Calculated properties

r²SCAN+U predicts that monoclinic CuHg2TeO6 (C2/m) has a volume of 12 Å³/atom. r2SCAN predicts that CaLaPd2Ge4 (Amm2) has a volume of 21 Å³/atom. r²SCAN+rVV10 predicts that monoclinic K2AcPuTe4 (P2/m) has a volume of 39 Å³/atom. r²SCAN+U+rVV10 gives CsTlCoI4 (P21/m) a volume of 42 Å³/atom. r²SCAN+U gives trigonal AlVWO6 (P-31c) a volume of 10 Å³/atom. r²SCAN+rVV10 predicts that CsAlP2Se4S3 (C2) has a volume of 27 Å³/atom. As measured, CaSO4 (Cmcm) has a volume of 12.72 Å³/atom (diffraction). r2SCAN gives tetragonal CaSO4 (I41/a) a volume of 11 Å³/atom. r2SCAN predicts that monoclinic Y3Mg2Pd4 (C2/m) has a volume of 21 Å³/atom. r²SCAN+rVV10 gives monoclinic RbTl2IF2 (P21/m) a volume of 28 Å³/atom. r2SCAN gives Fe8N3 (C2) a volume of 10 Å³/atom. r²SCAN+rVV10 predicts that orthorhombic Sr3SnN (Cmmm) has a volume of 28 Å³/atom. r2SCAN predicts that LaY5Al4 (P4/mmm) has a volume of 26 Å³/atom. r2SCAN gives BaAgZnF7 (P21/c) a volume of 14 Å³/atom. r2SCAN gives hexagonal ZrTiGa (P63/mmc) a volume of 18 Å³/atom. When ThTl (Pbcm) is measured, the volume is 29.21 Å³/atom (diffraction). r2SCAN predicts that ThTl (Pbcm) has a volume of 30 Å³/atom. r²SCAN+rVV10 gives monoclinic LaZrSe3 (C2/m) a volume of 26 Å³/atom. r²SCAN+rVV10 predicts that Ag3At2Cl (Imm2) has a volume of 29 Å³/atom. r2SCAN predicts that tetragonal CoNiPd2 (P4/mmm) has a volume of 13 Å³/atom. r²SCAN+rVV10 predicts that triclinic Fr2PSe5 (P-1) has a volume of 36 Å³/atom. r2SCAN gives tetragonal V2FePd (P4/mmm) a volume of 13 Å³/atom. r2SCAN predicts that monoclinic TaNbFe2Sb2 (Pm) has a volume of 17 Å³/atom. r²SCAN+U+rVV10 gives monoclinic K3Na3CuBr8 (C2/m) a volume of 31 Å³/atom. r2SCAN gives monoclinic Hf8C4N3 (C2/m) a volume of 13 Å³/atom. r2SCAN gives orthorhombic CsRb2IrF6 (Pmmn) a volume of 22 Å³/atom. r2SCAN predicts that LiScHfS4 (Imma) has a volume of 21 Å³/atom. r2SCAN gives orthorhombic Sc2ZrGa (Pmma) a volume of 21 Å³/atom. r²SCAN+rVV10 gives ScTe3 (Cmcm) a volume of 28 Å³/atom. r2SCAN predicts that orthorhombic NaLiS (Pnma) has a volume of 17 Å³/atom. r2SCAN gives SrCuRuO6 (C2) a volume of 13 Å³/atom. r²SCAN+U predicts that triclinic Sr9Ni7O21 (P1) has a volume of 13 Å³/atom. r2SCAN predicts that monoclinic VPd8In2 (C2/m) has a volume of 16 Å³/atom. r2SCAN gives tetragonal CaHfV2O8 (I-4m2) a volume of 12 Å³/atom.